zinc-blende ZnSe (space group F-43m) / GGA-PBEsol (remark: doubtful) / ε$_{s}$ 10.3; vs measured: static permittivity 9.2 (300 K)
GeSi$_{2}$C$_{2}$ (space group R3m), at 6 gigapascals / GFN1-xTB (tight binding) / calculated bandgap energy 0.00 eV
TiFe (space group Pm-3m), at 4 GPa / GGA-PBE / average v$_{F}$ 4.346 10⁵ m/s / Drude plasma energy ħω_p averaged over directions 3.737 eV / directionally averaged resistivity–mean free path product 19.84 10⁻¹⁶ Ω m²
Sn$_{2}$SiGeO$_{8}$ (space group P1), (010)-plane biaxial strain: -0.8% / r²SCAN / energy relative to the unstrained structure 0.298 meV per atom / mean in-plane stress (negative in compression) -0.318 GPa
BiTiO$_{3}$ (space group R3m) / GGA-PBE / electronic DOS in a window of about ±0.2 eV centered on the Fermi energy 0.603 states/eV per atom
WMo$_{3}$N$_{4}$ (space group P-3m1), uniaxially strained by -2% along [1-100] / PET-MAD-S 1.6 (machine-learned potential) / energy relative to the unstrained structure 4.601 meV per atom / uniaxial tensile stress (negative in compression) -7.474 GPa
Si$_{7}$C$_{4}$Ge$_{3}$ (space group Imm2), (001)-plane biaxial strain: -3% / GGA-PBEsol / cell volume per atom 13.5 A^3/atom
W2SSe3 (space group P3m1) / r²SCAN+D3(BJ) / unit cell dimension a 3.263 Å / length of lattice vector c 12.90 Å / volumetric mass density 8.883 g cm⁻³ / mean nearest-neighbour (NN) spacing 2.488 Å
Hf$_{2}$VNb$_{3}$N$_{6}$ (space group P3m1) / MACE-MPA-0 (machine-learned potential) / cell volume per atom 10.9 A^3/atom
AgEuHfWO$_{6}$ (space group F-43m) / GGA-PBEsol / calculated bandgap energy 0.00 eV
IrCu (space group P4/mmm), on the lattice of NiCu / GGA-PBEsol / electronic DOS in a window of about ±0.2 eV centered on the Fermi energy 1.115 states/eV per atom / average v$_{F}$ 4.476 10⁵ m/s
Ca2SSe (space group P-6m2) / PET-MAD-S 1.6 (machine-learned potential) / wavenumber of the lowest-lying optical phonon at the Brillouin zone centre (negative if imaginary) 106.6 cm^-1
Sc$_{2}$HfSiO$_{7}$ (space group Cm) / GGA-PBE / cell volume per atom 13.4 A^3/atom
frohbergite (iron ditelluride) / MACE-MPA-0 (machine-learned potential) (remark: doubtful: it includes the strain energy of another functional's geometry) / E$_{f}$ -0.21 eV/atom; vs measured: formation enthalpy -17.2 kcal/mol (298 K)
WMoAl$_{10}$ (space group P312), at 8 gigapascals / RPBE+SOC / electronic DOS in a window of about ±0.4 eV centered on the Fermi energy 0.186 states/eV per atom
hafnium disulfide (HfS$_{2}$) (space group Fd-3m), (111)-plane biaxial strain: -1% / GGA-PBE / calculated bandgap energy 0.59 eV; vs measured: HfS2 (P-3m1): band gap 2.06 eV (an indirect gap, at 20 K, by optical transmittance and thermoreflectance, on a single crystal)
cubic perovskite cesium lead bromide, at 1 gigapascals / GGA-PBE / cell volume per atom 41.4 A^3/atom; vs measured: CsPbBr3 (Pm-3m) at ambient pressure: volume 40.45 Å³/atom (diffraction)
ScGe2TaO6 (space group Fm-3m), at 4 GPa / GGA-PBE / calculated bandgap energy 1.69 eV
TiS (space group P63/mmc), -1.6% uniaxial strain along [0001] / GGA-PBE / electronic DOS in a window of about ±0.2 eV centered on the Fermi energy 0.617 states/eV per atom
GaAlO3 (space group R-3), R-3 order with 62% unlike pairs / GGA-PBE / cell volume per atom 9.4 A^3/atom
WMoN2 (space group P3m1), -1.5% biaxial strain in the (10-10) plane / GGA-PBE / cell volume per atom 11.7 A^3/atom
GePbCSn (space group P3m1), at 2 gigapascals / rev-vdW-DF2 / dilatation ΔV/V -3.506 %
LiAlNCl (space group R3m) / LDA (remark: doubtful) / directionally averaged hole effective mass (harmonic mean) 1.100 m0
SnSiO4 (space group P2) / BLYP / directionally averaged hole effective mass (harmonic mean) 5.092 m0
Li2CdSiSe4 (space group I-4) / PET-MAD-S 1.6 (machine-learned potential) / cell volume per atom 24.3 A^3/atom
Ni3Sn2Bi2 (space group Cm), -1% uniaxial strain along [100] / SevenNet-0 (machine-learned potential) / energy relative to the unstrained structure 0.333 meV per atom / uniaxial tensile stress (negative in compression) -0.551 GPa
La$_{2}$AuZn (space group P4/mmm) / SCAN / electronic DOS in a window of about ±0.2 eV centered on the Fermi energy 0.721 states/eV per atom / average v$_{F}$ 4.052 10⁵ m/s
In$_{3}$PAsSb (space group P3m1) / PET-OMat-S (machine-learned potential) / wavenumber of the lowest-lying optical phonon at the Brillouin zone centre (negative if imaginary) 31.51 cm^-1
rock-salt TiC (space group Fm-3m) / r²SCAN / cell volume per atom 10.2 A^3/atom; vs measured: volume 10.13 Å³/atom (diffraction)
HfZr3Se8 (space group Cmmm) / GGA-PBE / electronic DOS in a window of about ±0.4 eV centered on the Fermi energy 0.412 states/eV per atom
Li8PbO6 (space group R-3), +1.6% uniaxial strain along [0001] / PBE0@PBE / calculated bandgap energy 4.63 eV
Zr$_{3}$Hf (space group Pm-3m) / PET-OMat-S (machine-learned potential) / B$_{0}$ 86 GPa